Simulation summary

PBEsol run on AlGa₄N₂P₃, (112̄0)-cut slab, about 7 Å thick (on the ordered crystal's own axes), with As for the outermost P finished: average nearest-neighbor distance ⟨d_NN⟩ = 2.070 angstrom, z_max − z_min of the atomic positions = 6.672 angstrom, first-neighbor distance from a substitutional site to the film's host atoms = 2.376 angstrom
r²SCAN+SOC run on tetragonal Ru₂Ta (space group I4₁/amd), (101) surface, 7.6 Å film (remark: doubtful: it includes the strain energy of another functional's geometry) finished: surface formation energy = 3.14 J m-2
WC run on La2NiSn4 (space group Amm2), (010) surface, 11.3 Å film finished: DOS within ~0.2 eV of E_F = 0.786 states/eV per atom
r2SCAN run on monoclinic F₄NaV (space group P2₁/c), (001) surface, 7.3 Å film finished: E_vac − E_CBM = 3.94 eV
HSE03 run on cubic CMn₃Sn (space group Pm3̄m), N substituting for C, 1 in 7 finished: total spin magnetic moment of the cell = 64.44 μ_B, largest single-site spin moment (m_max) = 3.000 μ_B
HSE06 run on orthorhombic LaPt₂Y (space group Amm2), (010) surface, 5.7 Å film finished: work function = 3.29 eV
PBEsol run on rhombohedral Ni₂Pd₂Zn₃ (space group R3̄m) finished: DOS within ~0.2 eV of E_F = 0.509 states/eV per atom
PBEsol run on rhombohedral C₂CrTa (space group R3̄m) finished: lattice constant a = 3.073 angstrom, lattice constant c = 14.31 angstrom
HISS run on orthorhombic BNTi₂ (space group Cmcm), (001) surface, 6.0 Å film (remark: doubtful: it includes the strain energy of another functional's geometry) finished: surface formation energy = 3.16 J m-2
r2SCAN run on orthorhombic AuKRbSb (space group Amm2), Ni substituting for Au, 1 in 8 finished: total spin magnetic moment of the cell = 1 μ_B, largest single-site spin moment (m_max) = 0.862 μ_B
HSE06 run on tetragonal ordered Ga₀.₂₅Al₀.₇₅As (space group I4̄2m), Zn substituting for Al (site 1 of 2), 1 in 15 finished: calculated widest gap in the density of states around E_F = 2.036 eV, calculated HOMO-LUMO gap = 0.000 eV [measured: undoped Ga0.25Al0.75As (alloy, F-43m): band gap = 2.0 eV (300 K, indirect, Schottky barrier photoresponse)]
r²SCAN+rVV10 run on cubic CoInRhSc (space group F4̄3m), (110) surface, 4.4 Å film finished: surface formation energy = 1.81 J m-2
HISS+SOC run on monoclinic AgF₄Pd (space group P2₁/c), (001) surface, 11.2 Å film finished: calculated electronic band gap = 0.67 eV
PET-OMat-S (machine-learned potential) run on monoclinic AgAuIn₆Ni₄ (space group P2/m), neutral missing Ni atom (site 2 of 4), 36-atom cell, from the pure elements finished: ΔE_f = 0.69 eV
PBEsol run on cubic AlFe₂Mn (space group Fm3̄m), Zn substituting for Mn, 1 in 8 (remark: not the ground state; doubtful: two programs disagree under PBEsol) finished: substitutional energy = 0.84 eV
vdW-DF3-opt1 run on orthorhombic Ca₂MgSe₃ (space group Immm), (100) surface, 8.1 Å film finished: ionization energy = 4.81 eV
PET-OMAD-S (machine-learned potential) run on monoclinic Au₄Cu₂Li₃ (space group C2/m) finished: formation energy from the elements = -0.31 eV per atom
r2SCAN run on LaTiGe (space group P4/nmm), (100) surface, 8.2 Å film (remark: doubtful: it includes the strain energy of another functional's geometry) finished: surface formation energy = 1.22 J m-2
LDA run on rhombohedral BiCd₂O₆Sb (space group R3) finished: Debye temperature derived from elastic moduli = 311.4 K
HSE06 run on tetragonal Ag₅CaF₈ (space group I4̄), Au substituting for Ag (4-fold site), 1 in 10 (remark: doubtful: the cell isn't fully relaxed) finished: substitutional energy = -0.44 eV
PET-OMAD-S (machine-learned potential) run on Ba2WO3F4 (space group Cc) finished: volume = 15.6 Å³/atom [measured: volume = 15.59 Å³/atom (diffraction)]
SOGGA run on tetragonal Ir₂PtTi₃ (space group P4/mmm), (110) surface, 8.1 Å film finished: DOS within ~0.2 eV of E_F = 1.072 states/eV per atom
r²SCAN+rVV10 run on infinite-layer CaCuO₂, Ni substituting for Cu, 1 in 8 finished: total spin magnetic moment of the cell = 0.974 μ_B, largest single-site spin moment (m_max) = 0.511 μ_B
r2SCAN run on rhombohedral Ca₄HfN₈Nb₃ (space group R3̄m), neutral H interstitial, 32-atom cell finished: greatest distance moved by any host atom = 0.137 angstrom